Calculated properties

Within MACE-MPA-0 (machine-learned potential), Cu2MnSnSSe3 (space group Cm) is found to have a V/N of 23.3 Å³ per atom.
ZrO2 (zirconia) (space group P42/nmc) was studied in r2SCAN (remark: without LO-TO splitting), where its highest-frequency Γ mode without LO–TO splitting equals 647 cm^-1. Experiment gives ZrO2 (P42/nmc) a highest zone-centre phonon of 648 cm⁻¹ (tetragonal, powder, Raman spectroscopy).
AuV2Ti (space group F-43m) was studied in MS1, where its electronic density of states near the Fermi level (within about 0.2 eV) equals 1.179 states/eV per atom and its avg. Fermi velocity v_F equals 2.174 10⁵ m/s.
Within HSE06, Hg4Be2TeSe5 (space group Cm) (biaxially strained by -4.5% in the (001) plane, cell otherwise fixed) is found to have a computed smallest direct gap of 1.136 eV, an elastic strain energy of 47.10 meV atom⁻¹ and a mean in-plane stress (negative in compression) of -7.184 GPa.
RbCsZn2As2 (space group P-3m1) was studied in PET-MAD-S 1.6 (machine-learned potential), where its frequency of the highest optical mode at Γ in the computed cell equals 229.5 cm^-1.
ZrCuGe2 (space group P4/nmm) was studied in r2SCAN+rVV10, where its formation enthalpy equals -0.54 eV atom⁻¹.
PbSnCl4 (space group P-1) was studied in LDA, where its harmonic average of the effective mass of holes over crystal directions equals 2.143 mₑ.
MgTe (space group Fm-3m) (+1.5% biaxial strain in the (001) plane) was studied in HSE06, where its computed smallest direct gap equals 2.830 eV. Measurements on unstrained MgTe (F-43m) find a band gap of 3.5 eV (quoted in the Experimental column of Table 1).
Ru3FeSc4 (space group Im-3m) was studied in MS0 (remark: doubtful), where its mixing energy relative to ScFe and ScRu in the Pm-3m structure equals 4.972 meV atom⁻¹.
ZnCoPtZr (space group I-4m2) was studied in PBEsol, where its elastic stiffness c12 equals 163.5 GPa, its elastic stiffness c44 equals 74.46 GPa, its maximum local spin moment equals 0.965 μ_B, its Poisson's ratio from the Hill-averaged bulk and shear moduli equals 0.385, its polycrystalline longitudinal elastic wave velocity v_l equals 4.542 km/s and its polycrystalline transverse sound velocity equals 1.967 km/s.
Sn5Ge2Si3 (space group Imm2) was studied in HSE06, where its V/N equals 27.6 Å³ per atom.
Within rev-vdW-DF2, Li2RbCs3P2 (space group Pm) (uniaxial strain ε = +3% along [100]) is found to have a computed smallest direct gap of 0.828 eV.
Within PET-MAD-S 1.6 (machine-learned potential), LuInGa2N4 (space group I-4) is found to have a lowest optical phonon frequency at Γ (imaginary shown as negative) of 136.5 cm^-1.
Zn6S3TeSe2 (space group C2) was studied in PBEsol, where its computed energy gap equals 1.32 eV.
Within optPBE-vdW, PtIr3Mo4 (space group Cmm2) is found to have a formation enthalpy of -0.35 eV atom⁻¹.
Zn2CdBe3Se6 (space group P3m1) was studied in PBE0, where its computed energy gap equals 3.02 eV.